With r2SCAN, we obtain for Y3PdNiCuSi3 (P-6) (+2.4% biaxial strain in the (0001) plane) a strain normal to the (0001) plane of -2.028 %.

Calculations on HfGeO₄ (hafnium germanate) (P-4m2) with LDA yield a theoretical smallest direct gap of 1.192 eV.

Calculations on ReCo₃ (P6₃/mmc) with r2SCAN yield a spin polarisation near the Fermi level of 43.67 % and a largest spin moment on one atom of 0.921 μB.

With r2SCAN, we obtain for Ba₃SiS₄O (R3m) a volume of 28.1 Å³ per atom.

Calculations on Al₅P₄As (R-3m) with rVV10 (remark: doubtful: it includes the strain energy of another functional's geometry) yield an energy of formation of -0.26 eV per atom.

With HSE06, we obtain for Ti4MoGa (P4/mcc) an elastic constant C33 of 244.0 GPa, an elastic constant C44 of 52.17 GPa, a Poisson's ratio (Hill average) of 0.364, a longitudinal speed of sound in a polycrystal of 5.699 km/s, a transverse speed of sound in a polycrystal of 2.631 km/s and an elastic Debye temperature of 344.6 K.

With PET-OMat-S (machine-learned potential), we obtain for Ti2SnP (P63/mmc) an energy of formation of -0.82 eV per atom.

With PBEsol, we obtain for BeHg₂Zn₂Se₅ (R3m) a lowest optical phonon at the zone centre (negative if imaginary) of 17.27 cm⁻¹.

With PET-MAD-S 1.6+D3(BJ) (machine-learned potential), we obtain for AgHgPS₄ (I-4) an energy of formation of -0.33 eV per atom.

With PET-OMat-S (machine-learned potential), we obtain for Al₂PAs (P-3m1) (remark: without LO-TO splitting) a top optical phonon of 403 cm⁻¹.

With r2SCAN, we obtain for SrZnSi₂O₆ (R-3) (constrained to the SrZnC₂O₆ lattice) a hole mass (harmonic mean over directions) of 1.939 m_e.

With HSE06, we obtain for titanite-type CaGe₂O₅ (C2/c) (-1.2% (100) biaxial strain) a theoretical band gap of 4.83 eV.

Calculations on AlBN₂ (P2₁/m) with r²SCAN+D3(BJ) yield a lattice constant a of 4.271 Å, a lattice constant b of 2.455 Å, a lattice constant c of 8.506 Å, a density of 2.473 g/cm³, a mean distance to the nearest neighbour of 1.578 Å and a β of the conventional cell of 97.81 °.

Calculations on TiNbSi4 (F222) (-2.4% uniaxial strain along [010]) with MACE-MPA-0 (machine-learned potential) yield an energy relative to the unstrained cell of 7.867 meV/atom and a uniaxial stress, positive in tension of -7.321 GPa.

In experiments on C4H8Cl2N8Zn (P21/c) at ambient pressure, the volume is 12.12 Å³/atom (293 K, diffraction). With rVV10, we obtain for C₄H₈Cl₂N₈Zn (P2₁/c) (at 6 GPa) a volume of 9.5 Å³ per atom.

Calculations on HfIrIn₅ (P4/mmm) with PET-OMat-S (machine-learned potential) yield an energy of formation of -0.12 eV per atom.

With PBEsol, we obtain for CoAl₆Ge₂ (P-6) (ε_[11-20] = -1.5%, uniaxial) a theoretical band gap of 0.00 eV.

Calculations on C₁₀H₁₈Br₂N₄S₂Sn (P-1) (at 3 GPa) with SCAN0 yield a theoretical band gap of 5.46 eV.

With HISS, we obtain for Ti₂Ag (Cmmm) (remark: doubtful: it includes the strain energy of another functional's geometry) an energy relative to the I4/mmm order of 49.31 meV/atom.

With PBEsol+DMFT, we obtain for Ti2Co3Ni2Al3 (P4mm) (+3% uniaxial strain along [100]) a largest lasting moment of a d shell in the paramagnet of 0.379 μB, a largest instantaneous moment of a d shell of 1.626 μB and a mass enhancement of the quasiparticles of 1.415.

With rVV10, we obtain for C₆H₆IN (P2₁/m) an energy of formation of -0.09 eV per atom.

With OFR2, we obtain for MoPd7 (I4/mmm) (-1.5% biaxial strain in the (100) plane) a density of states within about 0.2 eV of the Fermi level of 0.909 states/eV per atom.

Calculations on Pd6AgAuZn4 (I4/mmm) with PBEsol yield a volume of 14.3 Å³ per atom.

With PBEsol, we obtain for infinite-layer LaNiO₂ (ε_[001] = +0.8%, uniaxial) a net moment of 0.04 μB per atom.

Calculations on HfWSe₂Te₂ (P3m1) (at 1.5 GPa) with LDA yield a density of states within about 0.2 eV of the Fermi level of 0.309 states/eV per atom.

Calculations on InPd₄BiSb₂ (Cm) (Imm2-type ordering) with r2SCAN yield a volume of 20.9 Å³ per atom.

With r2SCAN, we obtain for Au4CoGa (Cmmm) a density of 15.66 g/cm³, a mean distance to the nearest neighbour of 2.695 Å, a lattice constant a of 4.046 Å, a lattice constant b of 11.43 Å, a lattice constant c of 4.203 Å and a mean distance from the Co site to its 12 nearest neighbours of 2.789 Å.

With LDA, we obtain for Y₃PdZn₂ (P4/mmm) (ε_[001] = +1.2%, uniaxial) a density of states within about 0.2 eV of the Fermi level of 0.719 states/eV per atom.

Experimentally, unstrained NiO (rock salt, Fm-3m) has an ordered moment of 2 μB (for Ni). With WC, we obtain for NiO (nickel oxide) (Fm-3m) (-0.8% (001) biaxial strain) (remark: not the ground state) a density of states within about 0.2 eV of the Fermi level of 0.744 states/eV per atom, a mean Fermi velocity of 3.214 10⁵ m/s, a spin polarisation near the Fermi level of -9.17 % and a largest spin moment on one atom of 1.241 μB.

Calculations on CoNiV₂Sb₄ (P-31m) with PET-OMat-S (machine-learned potential) yield a shear modulus (Hill average) of 52.62 GPa, a Young's modulus (Hill average) of 137.6 GPa, a highest zone-centre vibration of the computed cell of 270.5 cm⁻¹, an energy relative to the P-3m1 order of -2.878 meV/atom, a Poisson's ratio (Hill average) of 0.308 and a longitudinal speed of sound in a polycrystal of 4.880 km/s.

With PET-MAD-S 1.6 (machine-learned potential), we obtain for SrCu₂O₃ (Pmmn) (at 5 GPa) a volume of 12.5 Å³ per atom.

Calculations on Hf₅Ga₃ (P6₃/mcm) with PBEsol yield a density of states within about 0.4 eV of the Fermi level of 0.746 states/eV per atom.